| Compound | Symmetry | System | Method | Remark | Result | measured |
|---|---|---|---|---|---|---|
| 2H-BaNiO3 | - | - | r2SCAN+rVV10 | - | cell volume per atom 13 Å3/atom | volume 13.20 Å³/atom (diffraction) |
| InAl5P4As2 | P3m1 | in the unit cell of InAl5P4Sb2 | DFT-LDA | - | calculated band gap Eg 0.7 eV | - |
| LiZnP | P6_3mc | - | DFT-LDA | - | calculated band gap Eg 1.1 eV | LiZnP (F-43m): band gap 2.12 eV (95 K) |
| A15 Zr3Au | - | - | rMS-RPBEl | - | E_f -0.4 eV atom⁻¹ | - |
| KNa2LaI6 | R3 | +1.5% biaxial strain in the (0001) plane, other dimensions held | GGA-PBEsol | without LO-TO splitting | highest phonon wavenumber at q = 0 (without LO–TO splitting) 146 cm⁻¹ | - |
| CaRu2P2 | I4/mmm | - | HISS | - | density of states within about 0.2 eV of the Fermi energy 0.190 states/eV per atom | - |
| Cd4S2TeSe | I-4m2 | - | r2SCAN meta-GGA | doubtful: the cell and its end members may not have kept one structure | mixing energy relative to Cd2SSe and Cd2STe in the I41/amd structure 14.93 meV/atom | - |
| CaRuZn | Imma | - | DFT-LDA | - | density of states within about 0.2 eV of the Fermi energy 0.564 states/eV per atom | - |
| Y2O3 | R-3c | - | GGA-PBEsol | - | E_f -3.7 eV atom⁻¹ | Y2O3 (C-type (bcc), Ia-3): formation enthalpy -1906 kJ/mol (298.15 K) |
| Ba2LaTaO6 | R-3 | +0.8% uniaxial strain along [1-100] | HSE06 hybrid DFT | doubtful: the cells may differ in a second way, such as a distortion that only some of them made, so their differences needn't come from the stated change | wavenumber of the lowest-lying optical phonon at the Brillouin zone centre (negative if imaginary) 62.15 cm⁻¹ | - |
| cubic SnP | - | - | HSE06 hybrid DFT | doubtful | density of states within about 0.4 eV of the Fermi energy 0.256 states/eV per atom | - |
| wurtzite BeS | P6_3mc | (0001) plane strained biaxially by -1% | r2SCAN meta-GGA | - | E_strain 2.299 meV/atom; average of the two in-plane principal stresses (tension taken as positive) -2.482 GPa | - |
| Mg2BiSbO6 | R-3 | - | r2SCAN meta-GGA | without LO-TO splitting | highest phonon wavenumber at q = 0 (without LO–TO splitting) 698 cm⁻¹ | - |
| MgZnTe2 | Pmc2_1 | - | r2SCAN meta-GGA | - | εs 9 | - |
| Sr2H4SeS3 | Cm | -1% uniaxial strain along [001] | r2SCAN+D3(BJ) | - | E_strain 0.140 meV/atom; σ (uniaxial, tension positive) -0.196 GPa | - |
| TaTiMn4 | F-43m | - | GGA-PBEsol | - | bulk modulus 225 GPa | - |
| W2Ti2Ge3Si5 | P4mm | - | SevenNet-l3i5 (machine-learned potential) | - | bulk modulus 174 GPa | - |
| SrLa3Al8 | P3m1 | - | r2SCAN+SOC | - | density of states within about 0.4 eV of the Fermi energy 0.564 states/eV per atom | - |
| LaYSiSe | R3m | - | LAK | doubtful: it includes the strain energy of another functional's geometry | E_f -1.5 eV atom⁻¹ | - |
| InAl2As3 | Pmn21 | - | GGA-PBEsol | - | harmonic average of the effective mass of holes over crystal directions 0.342 m₀; VRH shear modulus G 34.78 GPa; Hill Young's modulus EH 88.80 GPa; Poisson's ratio (Voigt–Reuss–Hill average) 0.276; HV (empirical estimate) 5.252 GPa | - |
| Co3In2Ge | Cmmm | - | GGA-PBEsol | - | density of states within about 0.2 eV of the Fermi energy 0.701 states/eV per atom; VRH shear modulus G 56.65 GPa; Hill Young's modulus EH 151.3 GPa; Poisson's ratio (Voigt–Reuss–Hill average) 0.336; polycrystalline longitudinal sound velocity 4.865 km/s; transverse wave speed cT in a polycrystalline solid 2.420 km/s | - |
| AgAlSnSe4 | I-4 | - | BEEF-vdW | - | E_f -0.5 eV atom⁻¹ | - |
| cubic BaMoO3 | - | -1% uniaxial strain parallel to [111] | PET-OMAD-S (machine-learned potential) | - | cell volume per atom 13 Å3/atom | - |
| stannite Cu2ZnGeSe4 | I-42m | - | CAM-B3LYP | - | calculated min. direct gap 3.381 eV | Cu2ZnGeSe4 (I-4): band gap 1.38 eV (powder, diffuse reflectance) |
| CaO2 | Immm | - | DSH | - | calculated band gap Eg 6.3 eV | - |
| W3TiC2Si2 | P3m1 | - | PET-OMat-S (machine-learned potential) | - | VRH shear modulus G 103.5 GPa; Hill Young's modulus EH 268.1 GPa; elastic stiffness constant C11 313.6 GPa; elastic stiffness constant C12 141.4 GPa; elastic stiffness constant C13 181.6 GPa; elastic stiffness constant C33 336.4 GPa | - |
| Cd3MgS2Se2 | P3m1 | - | PET-OMat-S (machine-learned potential) | - | elastic stiffness constant C44 14.61 GPa; Poisson's ratio (Voigt–Reuss–Hill average) 0.348; polycrystalline longitudinal sound velocity 3.986 km/s; transverse wave speed cT in a polycrystalline solid 1.925 km/s; Debye characteristic temperature from elastic data 214.0 K | - |
| LiCaCoH6 | F-43m | (110) plane strained biaxially by +1% | GGA-PBEsol | - | wavenumber of the lowest-lying optical phonon at the Brillouin zone centre (negative if imaginary) 186.2 cm⁻¹; orientationally averaged electronic relative permittivity εr,∞ 4.546; long-wavelength refractive index n∞ averaged over polarisation directions 2.132 | - |
| ScZrZn | P4/nmm | in the unit cell of ScZrAl | r2SCAN meta-GGA | - | c-axis resistivity–mean free path product 24.23 10⁻¹⁶ Ω m² | - |
| Ca3BPO3 | P6_3/mmc | - | mTASK | - | conduction-band effective mass 1.07 m₀ | - |
| LaAuCu2 | R3m | - | GGA-PBEsol | - | cell volume per atom 20 Å3/atom | - |
| GaAl4PAs4 | Imm2 | - | HSE06 hybrid DFT | doubtful | conduction-band effective mass 0.32 m₀ | - |